First-principles data

formula & space group & case & theory & remark & result & experiment \\
\hline
zinc-blende GaAs & F-43m & +2% biaxial strain in the (001) plane, other dimensions held & r²SCAN & - & calculated E$_g$^dir 0.552 eV & unstrained GaAs (F-43m): band gap 1.42 eV (298 K, direct) \\
fcc Sn & - & [111] axis strained uniaxially by +2.4% & r²SCAN & - & calculated bandgap energy 0.00 eV & unstrained Sn (α (gray tin)): band gap 0.0 eV \\
SnO & - & sheet, +2.25% uniaxial strain in its plane, at right angles to a shortest lattice vector, other dimensions held & PET-OMat-S (machine-learned potential) & - & strain energy per atom 2.085 meV per atom; σ$_{2D}$ (uniaxial, tensile positive) 0.800 N/m & - \\
L12 MnZn3 & Pm-3m & - & GGA-PBE & not the ground state & formation enthalpy -0.02 eV/atom & - \\
rutile TiO$_2$ & P4$_2$/mnm & - & GGA-PBEsol & - & calculated bandgap energy 1.87 eV & band gap 3.1 eV (rutile, bulk) \\
CoRh & Cmcm & - & PET-OMat-S (machine-learned potential) & not the ground state & mean atomic volume 12.7 Å3/atom & - \\
β-InGaO$_3$ & - & - & GGA-PBE & - & mean atomic volume 12.9 Å3/atom & InGaO3 (P63/mmc): volume 11.42 Å³/atom (diffraction) \\
AuIn2 & R3m & - & GGA-PBEsol & doubtful: it includes the strain energy of another functional's geometry & formation enthalpy -0.01 eV/atom & AuIn2 (Fm-3m): formation enthalpy -18 kcal/mol (298.15 K) \\
Fe$_2$Co$_3$Ni$_3$ & P$\bar{4}$m2 & +1.5% (001) biaxial strain & GGA-PBEsol & - & electronic density of states near the Fermi level (within about 0.2 eV) 0.749 states/eV per atom; electron spin polarization in an energy window around E$_F$ -49.86 %; maximum atom-resolved spin moment 2.706 μB; strain energy per atom 3.571 meV per atom; direction-averaged in-plane stress σ$_{ip}$ (positive for tension) 3.638 GPa & - \\
Ta3Co3Ge2Si & P21/m & - & GGA-PBE & - & magnetic moment 0.00 μB/atom & - \\
ordered CaCd$_{0.5}$Zn$_{0.5}$S$_2$ & P4/mmm & - & PW91 & doubtful & electronic density of states near the Fermi level (within about 0.2 eV) 0.052 states/eV per atom & - \\
SnPbCd$_2$Zn$_4$Te$_8$ & Pm & - & GGA-PBE & - & calculated E$_g$^dir 1.320 eV & - \\
ordered Sn$_{0.5}$Si$_{0.5}$O$_2$ & C222$_1$ & - & WC & - & hole effective mass m$_h$* harmonically averaged over directions 4.073 m_e & - \\
CoSb6Se2 & P-62m & - & PET-OMat-S (machine-learned potential) & - & formation enthalpy 0.16 eV/atom & - \\
AgMnP & P$\bar{6}$2m & - & GGA-PBE & - & electronic density of states near the Fermi level (within about 0.2 eV) 0.902 states/eV per atom; electron spin polarization in an energy window around E$_F$ -33.85 %; maximum atom-resolved spin moment 3.774 μB & - \\
HfZrNbN3 & I4mm & +1.6% biaxial strain in the (001) plane, other dimensions held & GGA-PBE & - & electronic density of states near the Fermi level (within about 0.2 eV) 0.368 states/eV per atom; strain energy per atom 12.06 meV per atom; direction-averaged in-plane stress σ$_{ip}$ (positive for tension) 10.24 GPa & - \\
Zr$_2$AlN MAX phase & - & +1.6% (0001) biaxial strain & PET-MAD-S 1.6 (machine-learned potential) & - & strain energy per atom 7.280 meV per atom; direction-averaged in-plane stress σ$_{ip}$ (positive for tension) 4.283 GPa & - \\
TaNbCN & Cm & at 6 GPa & GGA-PBE & - & electronic density of states near the Fermi level (within about 0.2 eV) 0.510 states/eV per atom; average v$_F$ 3.424 10⁵ m/s & - \\
Li$_4$MnVO$_6$ & C2/c & - & PBE+U & - & maximum atom-resolved spin moment 3.100 μB & - \\
HfGeO$_4$ & Cmmm & - & GGA-PBE & - & conduction-band effective mass 0.32 m_e & - \\
wurtzite CdTe & P63mc & started as Cmc21 & GGA-PBE & - & mean atomic volume 36.3 Å3/atom & CdTe (F-43m): volume 34.01 Å³/atom (diffraction) \\
rutile NbO$_2$ & - & - & LDA & - & mean atomic volume 11.3 Å3/atom & NbO2 (I41/a): volume 11.72 Å³/atom (diffraction) \\
Nb$_2$W$_2$CN & P4mm & - & PET-OMat-S (machine-learned potential) & without LO-TO splitting & maximum zone-center phonon frequency (no LO-TO splitting) 634 cm⁻¹ & - \\
MgCd$_2$Te$_3$ & P3m1 & - & LDA & - & calculated E$_g$^dir 1.046 eV & - \\
CuPt-ordered GaP$_{0.5}$As$_{0.5}$ & - & - & GFN1-xTB (tight binding) & - & mean atomic volume 23.2 Å3/atom & - \\
PbZnSTe & P4/mmm & pressure: 1 GPa & optB88-vdW & - & electronic density of states near the Fermi level (within about 0.2 eV) 0.359 states/eV per atom; average v$_F$ 5.335 10⁵ m/s & - \\
CoAl2O4 & Fd-3m & - & GGA-PBEsol & not the ground state & maximum atom-resolved spin moment 2.529 μB & ordered moment 1.9 μB (spinel, for Co, collinear, along [001]) \\
Nb3VC4 & Pm-3m & - & rev-vdW-DF2 & - & electronic density of states near the Fermi level (within about 0.2 eV) 0.474 states/eV per atom & - \\
BiAlSe3 & R3c & - & PBE+D3(BJ) & - & calculated E$_g$^dir 1.129 eV & - \\
3C-SiC & F$\bar{4}$3m & -1.5% (110) biaxial strain & PET-OMat-S (machine-learned potential) & - & strain energy per atom 8.121 meV per atom; direction-averaged in-plane stress σ$_{ip}$ (positive for tension) -8.514 GPa & - \\
Pt2PdNiGe4 & Pm & at 4.5 GPa & GGA-PBE & - & electronic density of states near the Fermi level (within about 0.2 eV) 0.296 states/eV per atom & - \\
Mg3CdO4 & Pm-3m & - & GGA-PBEsol & - & conduction-band effective mass 0.25 m_e & - \\